Compound & Space group & Case & measured & Method & Remark & Result \\
\hline
KNaPdS2 & Cmc21 & (010) surface, 5.5 Å film & - & DFT (r2SCAN) & - & EA 1.76 eV \\
orthorhombic PdAl$_{3}$(100) & Pnma, no. 62 & 10.1 Å thick film & - & hybrid DFT (HSE06) & doubtful: the cells may differ in a second way, such as a distortion that only some of them made, so their differences needn't come from the stated change & work function Φ 4.40 eV \\
scheelite-type LuVO4 & I41/a & Se substituting for O, 6.25% Se & undoped LuVO4 (I41/amd): band gap = 3.87 eV (luminescence excitation spectra) & hybrid DFT (HSE06) & - & calculated widest band gap in the vicinity of the Fermi level 2.274 eV; calculated electronic gap between occupied and empty levels 2.274 eV \\
orthorhombic SrYCuS$_{3}$ & Cmcm, no. 63 & neutral antisite Sr on the Y sublattice, 36-atom simulation cell, with respect to the elemental phases & - & DFT (PBEsol) & - & energy of formation 2.02 eV \\
1T-TiTe$_{2}$ & - & - & - & r²SCAN-L & - & DOS within ~0.4 eV of E$_{F}$ 0.513 states/eV per atom \\
Cu3AsS4 & P-43m & - & - & r²SCAN+rVV10 & - & DOS within ~0.4 eV of E$_{F}$ 0.340 states/eV per atom \\
triclinic H$_{8}$CdCuO$_{4}$Cl$_{4}$ & P$\bar{1}$, no. 2 & substitutional N impurity at the O site (2-fold site), substituted fraction x = 1/8 & - & DFT (PBEsol) & - & net spin magnetic moment per cell 1 μB; largest atomic spin magnetic moment 0.570 μB \\
tetragonal Sc$_{5}$As$_{4}$Se & I4/m, no. 87 & - & - & PET-OMat-S (machine-learned potential) & - & lowest zone-center optical phonon frequency (negative if imaginary) 105.0 1/cm \\
rhombohedral Ag$_{3}$Cu$_{2}$Al$_{2}$(11$\bar{2}$0) & R3m, no. 160 & 7.0 Å thick film & - & DFT (r2SCAN) & - & work function Φ 4.27 eV \\
tetragonal VW$_{8}$(100) & I4/mmm, no. 139 & 14.1 Å thick film & - & DFT (PBEsol) & - & DOS within ~0.2 eV of E$_{F}$ 0.746 states/eV per atom \\
hexagonal Sc$_{3}$Pt$_{2}$Ga$_{3}$ & P$\bar{6}$2m, no. 189 & - & - & r²SCAN+SOC & - & DOS within ~0.2 eV of E$_{F}$ 0.488 states/eV per atom \\
hexagonal NbMoCuAl$_{3}$ & P6$_{3}$mc, no. 186 & - & - & DFT (PBEsol) & - & average volume per atom 14.3 Å3/atom \\
ZrMo2O8 & C2/m & - & - & HSE06+D3(BJ) & - & calculated band gap 4.31 eV \\
CeSI & Pbca & - & a = 7.06 Å (on the paper's own axes), density = 5.35 g/cm³ (α, 273 K, direct density measurement) & DFT (PBEsol) & - & a 7.037 Å; b-axis lattice constant 13.40 Å; c-axis lattice parameter 7.363 Å; mass per unit volume 5.724 g/cc; average nearest-neighbor distance ⟨d$_{NN}$⟩ 2.916 Å; shortest interatomic distance 2.761 Å \\
cubic Laves phase GdNi$_{2}$ & - & substitutional Ca impurity at the Gd site, 25% Ca doping & - & hybrid DFT (HSE06) & - & DOS within ~0.4 eV of E$_{F}$ 0.450 states/eV per atom; degree of spin polarisation around E$_{F}$ 46.80 %; net spin magnetic moment per cell 20.31 μB; largest atomic spin magnetic moment 7.380 μB \\
orthorhombic PbBrI(001) & Pnma, no. 62 & 10.6 Å thick film & - & DFT (PBEsol) & doubtful: the cell's symmetry or starting geometry may have kept it from a lower structure & E$_{surf}$ 0.25 J/m^2 \\